As measured, bulk Ag1 S2 Sb1 (miargyrite, monoclinic, Cc) has a band gap of 1.72 eV (powder, diffuse reflectance spectroscopy). At the DFT-HSE06 level, the (1 0 0) orthorhombic Ag1 S2 Sb1 surface (Pnma) (d_slab = 12.4 Å) shows a computed smallest direct gap of 1.332 eV.
According to DFT-HSE06, the (1 1 0) orthorhombic Ag1 H1 S1 surface (Ama2) (d_slab = 10.8 Å) has a computed smallest direct gap of 2.603 eV.
According to WC, the (001) surface of MgCd2S3 (Immm) (11.3 Å film) has a computed smallest direct gap of 0.457 eV.
At the HISS level, the (0 0 1) monoclinic Cs2 F7 Pa1 surface (C2/c) (d_slab = 10.4 Å) shows a computed smallest direct gap of 7.386 eV.